Formula & Symmetry & Case & Functional & Volume [Å³ per atom] & observed \\
\hline
Ca2BiNbO6 & C2/m & - & WC & 13.9 & - \\
Mg₂GeSiO₆ & Cc & uniaxial strain ∥ [001]: +1.2% & r2SCAN & 10.6 & - \\
Ga2Se2Te & I41md & -0.75% biaxial strain in the (001) plane & LDA & 27.2 & unstrained Ga2Se2Te (I41md): volume = 28.26 Å³/atom (diffraction) \\
SnZrO₃ & Amm2 & - & PBEsol & 14.3 & - \\
BiO₂ & I4₁/amd & - & optB88-vdW & 18.8 & BiO2 (P21/m): volume = 23.80 Å³/atom (298 K, diffraction) \\
tetragonal zircon BiVO₄ & - & biaxial ε_∥ = -1.6%, (100) plane & HSE06 & 14.0 & unstrained BiVO4 (I41/amd): volume = 14.63 Å³/atom (diffraction) \\
Sn6Te5Se & C2/m & - & SevenNet-0 (machine-learned potential) & 32.0 & - \\
NbRuCo4 & F-43m & +0.75% biaxial strain in the (111) plane & PBEsol & 12.0 & - \\